{"compound": "AuGeSc", "space_group": "P63mc, no. 186", "measured": "a = 4.308 Å (Guinier powder X-ray diffraction)", "method": "r²SCAN", "unit-cell edge length a [Å]": 4.325, "unit-cell edge length c [Å]": 6.916, "theoretical density [g/cm3]": 9.323, "nearest-neighbor distance averaged over all atoms [Å]": 2.677, "shortest bond length from Au to its first coordination sphere [Å]": 2.596, "longest Au–neighbour distance in the first coordination sphere [Å]": 2.839}
{"compound": "B4N3P", "space_group": "Pmm2, no. 25", "method": "GGA-PBEsol", "unit-cell edge length a [Å]": 2.714, "unit cell dimension b [Å]": 5.508, "unit-cell edge length c [Å]": 3.846, "theoretical density [g/cm3]": 3.357, "nearest-neighbor distance averaged over all atoms [Å]": 1.628}
{"compound": "As4Eu2Sr", "space_group": "Fdd2, no. 43", "method": "PBE+U", "unit-cell edge length a [Å]": 14.80, "unit cell dimension b [Å]": 17.92, "unit-cell edge length c [Å]": 6.010}
{"compound": "titanium orthosilicate (TiSiO4)", "space_group": "Cmmm, no. 65", "system": "ε_[001] = +4.5%, uniaxial", "method": "GGA-PBEsol", "unit-cell edge length a [Å]": 6.119, "unit cell dimension b [Å]": 6.245, "unit-cell edge length c [Å]": 2.911, "theoretical density [g/cm3]": 4.179, "nearest-neighbor distance averaged over all atoms [Å]": 1.830, "shortest bond length from O to its first coordination sphere [Å]": 1.776}
{"compound": "Ba2FeIn2O6", "space_group": "C2/m", "method": "PBE+U", "unit-cell edge length a [Å]": 5.605, "unit cell dimension b [Å]": 5.419, "unit-cell edge length c [Å]": 12.28, "β (conventional cell) [°]": 102.3}
{"compound": "Ge2Pt3SiTi3", "space_group": "P3m1, no. 156", "system": "(0001) plane strained biaxially by -0.5%", "method": "GGA-PBE", "unit-cell edge length a [Å]": 4.191, "unit-cell edge length c [Å]": 10.37, "theoretical density [g/cm3]": 9.499, "nearest-neighbor distance averaged over all atoms [Å]": 2.558, "shortest bond length from Pt to its first coordination sphere [Å]": 2.528, "longest Pt–neighbour distance in the first coordination sphere [Å]": 2.626}
{"compound": "w-boron nitride", "system": "ε_[0001] = +0.5%, uniaxial", "measured": "unstrained BN (wurtzite, P63mc): a = 2.55, c = 4.219 Å (before annealing), density 3.48 g/cm³ (300 K)", "method": "GGA-PBEsol", "unit-cell edge length a [Å]": 2.542, "unit-cell edge length c [Å]": 4.226, "theoretical density [g/cm3]": 3.486, "nearest-neighbor distance averaged over all atoms [Å]": 1.560, "shortest bond length from N to its first coordination sphere [Å]": 1.560, "longest N–neighbour distance in the first coordination sphere [Å]": 1.582}
{"compound": "CoFe", "space_group": "Cmm2, no. 35", "system": "(010) plane strained biaxially by +1.5%", "measured": "unstrained CoFe (wairauite, Pm-3m): density 8.23 g/cm³ (calculated from X-ray cell)", "method": "GGA-PBEsol", "unit-cell edge length a [Å]": 2.825, "unit cell dimension b [Å]": 3.913, "unit-cell edge length c [Å]": 12.00, "theoretical density [g/cm3]": 8.618, "nearest-neighbor distance averaged over all atoms [Å]": 2.413, "shortest bond length from Co to its first coordination sphere [Å]": 2.413}
{"compound": "AgIn2LiSe4", "space_group": "I-4, no. 82", "method": "GGA-PBEsol", "unit-cell edge length a [Å]": 6.013, "unit-cell edge length c [Å]": 11.74, "theoretical density [g/cm3]": 5.165, "nearest-neighbor distance averaged over all atoms [Å]": 2.557}
{"compound": "ordered CuCl0.25I0.75", "space_group": "Cm, no. 8", "method": "GGA-PBEsol", "unit-cell edge length a [Å]": 15.14, "unit cell dimension b [Å]": 4.111, "unit-cell edge length c [Å]": 7.041, "theoretical density [g/cm3]": 5.721, "nearest-neighbor distance averaged over all atoms [Å]": 2.445, "β (conventional cell) [°]": 117.4}
{"compound": "Au6Cs4S5", "space_group": "P31m, no. 157", "measured": "a = 10.243 Å (single crystal, single-crystal X-ray diffraction)", "method": "GGA-PBEsol", "unit-cell edge length a [Å]": 10.24, "unit-cell edge length c [Å]": 5.325, "theoretical density [g/cm3]": 6.439, "nearest-neighbor distance averaged over all atoms [Å]": 2.620, "shortest bond length from S to its first coordination sphere [Å]": 2.298, "longest S–neighbour distance in the first coordination sphere [Å]": 2.305}
{"compound": "Hg3Zn3S5Se", "space_group": "P3m1", "system": "-2% biaxial strain in the (0001) plane", "method": "GGA-PBEsol", "unit-cell edge length a [Å]": 3.887, "unit-cell edge length c [Å]": 20.28, "theoretical density [g/cm3]": 6.491, "nearest-neighbor distance averaged over all atoms [Å]": 2.387, "shortest bond length from Se to its first coordination sphere [Å]": 2.431, "longest Se–neighbour distance in the first coordination sphere [Å]": 2.609}
{"compound": "ordered Si2.5Ge0.5C2", "space_group": "R3m, no. 160", "system": "12 GPa", "method": "GGA-PBEsol", "remark": "doubtful: the cell's symmetry or starting geometry may have kept it from a lower structure", "unit-cell edge length a [Å]": 3.035, "unit-cell edge length c [Å]": 41.59, "theoretical density [g/cm3]": 3.920, "nearest-neighbor distance averaged over all atoms [Å]": 1.903, "shortest bond length from Si to its first coordination sphere [Å]": 1.845, "longest Si–neighbour distance in the first coordination sphere [Å]": 1.877}
{"compound": "Se2SnTeZn2", "space_group": "P3m1, no. 156", "system": "1.5 GPa", "method": "GGA-PBE", "unit-cell edge length a [Å]": 4.058, "unit-cell edge length c [Å]": 11.11, "theoretical density [g/cm3]": 5.608, "nearest-neighbor distance averaged over all atoms [Å]": 2.600, "⟨dNN⟩ (Zn site, 6-fold coordination) [Å]": 2.993}
{"compound": "Gd6Ir7Al16", "space_group": "Fm-3m", "method": "PBE+U", "unit-cell edge length a [Å]": 12.69}
{"compound": "ordered MoS0.5Se1.5", "space_group": "Pmn21, no. 31", "system": "(001) plane strained biaxially by -2.4%", "method": "r2SCAN+D3(BJ)", "unit-cell edge length a [Å]": 3.190, "unit cell dimension b [Å]": 5.521, "unit-cell edge length c [Å]": 13.01, "theoretical density [g/cm3]": 6.683, "nearest-neighbor distance averaged over all atoms [Å]": 2.447, "shortest bond length from S to its first coordination sphere [Å]": 2.384}